| crystal | space group | system | method | result | expt. |
|---|---|---|---|---|---|
| α-TeO2 | - | - | vdW-DF3-opt2 | volume per atom 14.6 Å³ per atom | volume = 14.66 Å³/atom (diffraction) |
| NaScSe2O6 | Pnma, orthorhombic | - | DFT (PBE) | volume per atom 15.1 Å³ per atom | volume = 14.24 Å³/atom (298 K, diffraction) |
| C14 Ru2Gd | - | - | HSEsol | magnetic moment 2.05 μB per atom | saturation moment per atom = 2.1 μB (MgZn2 type, 0 K) |
| In2Li2GeSe6 | Cc, monoclinic | - | HSEsol | enthalpy of formation -0.81 eV per atom | - |
| cubic Mo4GaS8 | - | - | BEEF-vdW | magnetic moment 0.08 μB per atom | - |
| Fe3P | I-4, tetragonal | - | revPBE | enthalpy of formation -0.33 eV per atom | formation enthalpy = -39 kcal/mol (298 K) |
| spinel Fe2ZnO4 | Fd-3m, cubic | - | revPBE+D3 | polycrystalline shear modulus G 56.8 GPa; isotropic modulus of elasticity E 152 GPa; Poisson's ratio (polycrystalline average) 0.339; C11 206 GPa; C12 132 GPa; C13 132 GPa | shear modulus = 62.5 GPa (single crystal, Hill average of ultrasonic elastic constants of Watanabe et al.), C11 = 233.8 GPa (single crystal, 0 K, ultrasound velocity), C12 = 148.4 GPa (ultrasonic phase comparison) |
| Mo3Bi2O12 | P21/c, monoclinic | - | PBE0 | static ε_r 21.3 | static permittivity = 19 (ceramic, at microwave frequency) |
| ErSi | Cmcm, orthorhombic | - | optB86b-vdW | lattice constant a 4.207 Å; lattice parameter b 10.382 Å; unit-cell parameter c 3.787 Å | a = 4.195, b = 10.353, c = 3.779 Å (diffraction, on the paper's own axes) |
| ceria (CeO2) | Fm-3m, cubic | - | BLYP | volume per atom 14.1 Å³ per atom | volume = 13.18 Å³/atom (298 K, diffraction) |
| rutile SnO2 | - | on the r2SCAN structure | r2SCANh | calculated band-gap energy 2.65 eV | band gap = 3.6 eV (n-type) |
| GGG (Ga5Gd3O12) | - | - | DFT (PBE) | enthalpy of formation -2.48 eV per atom | - |
| Pb7O7BBr3 | C2/c, monoclinic | - | HSE06 hybrid DFT | lattice constant a 16.755 Å; lattice parameter b 8.932 Å; unit-cell parameter c 21.793 Å; angle between the a and c axes 98.64 degrees | - |
| SrN2O6 | Pa-3, cubic | - | LAK | volume per atom 12.9 Å³ per atom | volume = 13.23 Å³/atom (diffraction) |
| DyAs | Fm-3m, cubic | - | MS2 | enthalpy of formation -1.60 eV per atom | formation enthalpy = -78.1 kcal/mol, or -1.69 eV/atom (NaCl structure) |
| LiBO2 | P21/c | - | HSE06+D3 | lattice constant a 5.805 Å; lattice parameter b 4.331 Å; unit-cell parameter c 6.292 Å; angle between the a and c axes 116.16 degrees | a = 5.853, b = 4.346 Å (monoclinic, infinite BO2 chains, single crystal, P2_1/c setting, single-crystal XRD, on the paper's own axes) |